When In<sub>2</sub>Ti<sub>4</sub>CO (space group P-3m1, No. 164) (-1.5% biaxial strain in the (0001) plane) is calculated with PBEsol, the lattice parameter along the a axis is 3.045 Å, the c-axis lattice parameter is 14.02 Å, the density ρ is 6.624 g/cm3, the mean distance to the closest neighbouring atom is 2.301 Å, the minimum first-shell coordination distance d<sub>min</sub> of O is 2.097 Å and the distance from oxygen to the furthest atom in its first coordination sphere is 2.097 Å. We ran PW91 on BaNCTeCl (space group P2<sub>1</sub>/m, No. 11) (remark: doubtful) and found that its harmonic mean of the directional hole effective masses is 1.678 m0. When zinc-blende AlSb is calculated with r2SCAN, the melting point is 1395 K. As measured, it has a melting point of 1080 °C (zincblende). When CdCl2 (space group R-3m) is calculated with LDA, the average volume per atom is 22.8 A^3/atom. When it is measured, the volume is 24.94 Å³/atom (diffraction). When 4H-SiC (-0.75% biaxial strain in the (0001) plane) is calculated with GW (G0W0@PBE), the computed lowest direct band-gap energy E<sub>dir</sub> is 4.256 eV. In experiments on unstrained SiC (cubic, F-43m), the smallest direct gap is 6.0 eV (300 K). We ran r2SCAN on VTaTiSi<sub>6</sub> (space group P2, No. 3) and found that its average volume per atom is 13.7 A^3/atom. We ran PBE on TiInAs<sub>2</sub> (space group P3m1, No. 156) and found that its average volume per atom is 27.2 A^3/atom. When Ni<sub>2</sub>CoSi<sub>6</sub> (space group P-3m1, No. 164) is calculated with PBEsol, the density of states within about 0.2 eV of the Fermi energy is 0.178 states/eV per atom. When a free-standing 2D crystal of Mo<sub>3</sub>TaSeTe<sub>7</sub> is calculated with PBE+D3(BJ), the mean distance to the closest neighbouring atom is 2.722 Å, the geometric thickness (center to center of the outermost atoms) is 10.75 Å, the lattice parameter along the a axis is 3.398 Å, the b lattice parameter is 6.320 Å and the average distance from the Ta site to its 8 nearest neighbors is 2.817 Å. When ordered Hf<sub>0.25</sub>Zr<sub>0.5</sub>Ti<sub>0.25</sub>Si (space group Pm, No. 6) is calculated with PBE, the heat of formation is -0.85 eV/atom. When GaNiPtCu (space group F-43m, No. 216) is calculated with PBE, the heat of formation is -0.33 eV/atom. We ran r2SCAN on Ni<sub>7</sub>CoGe<sub>4</sub>Si<sub>4</sub> (space group Pm, No. 6) (-1% biaxial strain in the (010) plane) and found that its distance from silicon to the furthest atom in its first coordination sphere is 2.735 Å and its strain perpendicular to the (010) plane is 1.270 %. When SnGe (space group F-43m) is calculated with LDA, the average volume per atom is 27.7 A^3/atom. When ScTiC2 (space group R-3m) is calculated with PBEsol, the lattice parameter along the a axis is 3.136 Å, the c-axis lattice parameter is 15.57 Å, the density ρ is 4.390 g/cm3, the mean distance to the closest neighbouring atom is 2.199 Å, the minimum first-shell coordination distance d<sub>min</sub> of Ti is 2.169 Å and the distance from titanium to the furthest atom in its first coordination sphere is 2.169 Å. We ran LDA on FeCoNi2 (space group Cm) (+2% biaxial strain in the (001) plane) and found that its computed band gap E<sub>g</sub> is 0.00 eV. We ran PBEsol on FeMg3S8 (space group R-3) and found that its average volume per atom is 16.8 A^3/atom. When SnSi3C4 (space group Cm) is calculated with GFN1-xTB (tight binding), the average volume per atom is 11.7 A^3/atom. We ran LDA on L12 AgPt<sub>3</sub> (space group Pm-3m, No. 221) (remark: doubtful) and found that its average electron speed at the Fermi level is 4.149 10⁵ m/s. We ran optB88-vdW on GaIr<sub>4</sub>Ta<sub>2</sub>Sr<sub>2</sub> (space group C2/m, No. 12) and found that its computed band gap E<sub>g</sub> is 0.00 eV. When In<sub>3</sub>As<sub>2</sub>Sb (space group P3m1, No. 156) is calculated with PBEsol, the C<sub>44</sub> is 20.98 GPa. We ran PBE on TaPb<sub>2</sub>FeO<sub>6</sub> (space group Fm-3m, No. 225) (remark: not the ground state; without LO-TO splitting) and found that its highest phonon wavenumber at q = 0 (without LO–TO splitting) is 786 1/cm. We ran PBE on bcc Bi and found that its density of states within about 0.4 eV of the Fermi energy is 0.679 states/eV per atom and its energy relative to the C2/m phase is 80.13 meV/atom. When PbCdI4 (space group P4/mmm) is calculated with PBE, the lowest zone-centre optic mode frequency (negative when imaginary) is -67.89 1/cm. When LaScO3 (space group P3m1) is calculated with PBE, the computed lowest direct band-gap energy E<sub>dir</sub> is 3.648 eV. In experiments on LaScO3 (Pnma), the band gap is 6.0 eV (onset of optical conductivity). When Ga<sub>3</sub>Te (space group Fm-3m, No. 225) is calculated with PBE, the density of states within about 0.2 eV of the Fermi energy is 0.534 states/eV per atom. We ran PBE on MnAg2Sn (space group Fm-3m) and found that its total magnetic moment per atom is 1.05 μ_B/atom. When ZrCl<sub>4</sub> (space group P2/c, No. 13) (-2% uniaxial strain along [100]) is calculated with r2SCAN+rVV10 (remark: doubtful), the harmonic mean of the directional hole effective masses is 1.872 m0. When ordered CdS<sub>0.5</sub>Se<sub>0.5</sub> (space group P3m1, No. 156) (+1% biaxial strain in the (0001) plane, other dimensions held) is calculated with PBE+D4, the m<sub>e</sub>* is 0.08 m0. We ran r2SCAN on PdPtTi<sub>2</sub>Si<sub>2</sub> (space group Pmn2<sub>1</sub>, No. 31) (+1% biaxial strain in the (100) plane) and found that its computed band gap E<sub>g</sub> is 0.00 eV. We ran GLLB-SC on HfAl<sub>2</sub>CaO<sub>6</sub> (space group Imm2, No. 44) (at 4 GPa) and found that its computed band gap E<sub>g</sub> is 7.10 eV. When a sheet of TaSe2 (+1.5% uniaxial strain along a shortest lattice vector, other dimensions held) is calculated with PBE, the workfunction is 5.41 eV. When ordered Mg<sub>0.75</sub>Zn<sub>0.25</sub>O (space group C2/c, No. 15) is calculated with PBEsol, the density ρ is 4.451 g/cm3, the mean distance to the closest neighbouring atom is 2.104 Å, the lattice parameter along the a axis is 10.34 Å, the b lattice parameter is 5.977 Å, the c-axis lattice parameter is 5.180 Å and the ∠(a, c) of the conventional cell is 109.5 degrees.